DFT results

Q: What does r²SCAN give for Ga4SnSb2Te [I-42m]?
A: The average volume per atom is 29.4 A^3/atom.

Task: estimate the r²SCAN result for Mg8B56N [Pmm2] (no spin).
Answer: average volume per atom 7.9 A^3/atom

Q: What does r²SCAN give for Ce2Pd2Pb [P4/mbm]?
A: The average volume per atom is 24.4 A^3/atom.
Measurements on Ce2Pd2Pb (P4/mbm) find a volume of 24.20 Å³/atom (diffraction).

Task: estimate the r²SCAN+rVV10 result for Ba2SrTeO6 [R-3].
Answer: average volume per atom 15.7 A^3/atom

Task: estimate the r²SCAN+rVV10 result for HgBiAs [R3m] (non-spin-polarized).
Answer: average volume per atom 29.4 A^3/atom

Task: estimate the HSE result for Zn3Ni36FeO40 [P-1].
Answer: average volume per atom 9.2 A^3/atom

Q: What does r²SCAN+rVV10 give for 1T-TaTe2 [P-3m1]?
A: The average volume per atom is 27.3 A^3/atom.
In experiments on TaTe2 (C2/m), the volume is 26.32 Å³/atom (diffraction).

Task: estimate the r²SCAN result for NbNi4 [Imma].
Answer: average volume per atom 11.8 A^3/atom

Q: What does r²SCAN give for MnGe2Se4 [R-3m]?
A: The average volume per atom is 22.5 A^3/atom.

Task: estimate the r²SCAN result for Zr3CuN [Cmcm].
Answer: average volume per atom 16.6 A^3/atom

Q: What does HSE give for AgInTe2 [I-42d] (non-spin-polarized)?
A: The average volume per atom is 34.2 A^3/atom.
As measured, AgInTe2 (I-42d) has a volume of 33.02 Å³/atom (diffraction).

Q: What does r²SCAN give for Tm2OS2 [P21/c]?
A: The average volume per atom is 18.3 A^3/atom.

Task: estimate the r²SCAN+rVV10 result for NiSbS [P213].
Answer: average volume per atom 17.2 A^3/atom
Experimentally, it has a volume of 16.95 Å³/atom (diffraction).

Task: estimate the r²SCAN result for orthorhombic GdNiO3.
Answer: average volume per atom 10.7 A^3/atom

Task: estimate the r²SCAN+rVV10 result for Al4GeSb2Se [I-42m].
Answer: average volume per atom 26.3 A^3/atom

Task: estimate the r²SCAN result for Ti5InAl4 [P4/mmm].
Answer: average volume per atom 16.6 A^3/atom

Q: What does r²SCAN+rVV10 give for MgP4O6Cl10 [P-1]?
A: The average volume per atom is 22.2 A^3/atom.
In the lab, MgP4O6Cl10 (P-1) shows a volume of 23.18 Å³/atom (diffraction).

Q: What does r²SCAN give for Hf2Zr8NiSb5 [I422]?
A: The average volume per atom is 21.4 A^3/atom.

Q: What does r²SCAN give for Ti3Ge [I-4]?
A: The average volume per atom is 16.7 A^3/atom.

Task: estimate the r²SCAN result for Ti2In4N [P-3m1] (non-spin-polarized).
Answer: average volume per atom 19.3 A^3/atom

Task: estimate the r²SCAN result for Mg3PaN4 [P2/c].
Answer: average volume per atom 11.9 A^3/atom

Q: What does r²SCAN give for Cu3TiSe4 [P-43m]?
A: The average volume per atom is 22.3 A^3/atom.

Q: What does r²SCAN give for Hf4Bi3Te [P-6m2]?
A: The average volume per atom is 26.3 A^3/atom.

Q: What does r²SCAN give for DyNiGe [Pnma]?
A: The average volume per atom is 17.5 A^3/atom.

Q: What does HSEsol give for Bi11Sc12O44(PO4) [C2]?
A: The average volume per atom is 12.1 A^3/atom.

Q: What does HSE give for SrCuF4 [I4/mcm]?
A: The average volume per atom is 14.4 A^3/atom.
Measurements on it find a volume of 14.16 Å³/atom (diffraction).

Q: What does GGA-PBEsol give for Ba4MgAg3 [Pmm2]?
A: The average volume per atom is 36.0 A^3/atom.

Q: What does r²SCAN+rVV10 give for NbRhTe5 [Cmcm]?
A: The average volume per atom is 27.1 A^3/atom.

Q: What does r²SCAN give for Gd2GeB2O8 [P21/c]?
A: The average volume per atom is 10.7 A^3/atom.
Measurements on Gd2GeB2O8 (Pbcn) find a volume of 10.67 Å³/atom (293 K, diffraction).

Q: What does r²SCAN give for Sc2Zr3C4 [C2/m]?
A: The average volume per atom is 14.6 A^3/atom.

Q: What does r²SCAN+rVV10 give for Mg2MnF6 [P42/mnm]?
A: The average volume per atom is 11.4 A^3/atom.

Task: estimate the r²SCAN+U result for LiTiVO4 [P43].
Answer: average volume per atom 10.4 A^3/atom